Simulation summary

According to PBE0@PBE, orthorhombic CdYRbN2 (space group P222) (-2.4% biaxial strain parallel to (100)) has a computed E_gap of 1.9 eV. According to AM05, WC-type MoP (+2.4% biaxial strain parallel to (0001)) has a computed E_gap of 0.0 eV. Experiment gives unstrained MoP (P-6m2) a band gap of 0 eV (a metal, no gap). At the GGA-PBE level, rhombohedral Al4C2Ge (space group R3m) (9 GPa) shows a computed E_gap of 0.0 eV. According to r²SCAN, Y3Al5N8 (space group Cm) has a computed E_gap of 2.3 eV. According to r²SCAN+rVV10, monoclinic Ga6Te2Se3S (space group Cm) has a computed E_gap of 1.2 eV. According to HSE06@PBE, GeSi3O8 (space group C2/m) (+1.5% biaxial strain in the (100) plane, other dimensions held) has a computed E_gap of 5.4 eV. At the GW (G₀W₀@PBE) level, GeSi3 (space group P-4m2) shows a computed E_gap of 0.8 eV. At the LDA (VWN) level, TiS2 (space group P-3m1) (-1.5% biaxial strain in the (0001) plane) shows a computed E_gap of 0.0 eV. Experiment gives unstrained TiS2 (1T, P-3m1) a band gap of 0.17 eV.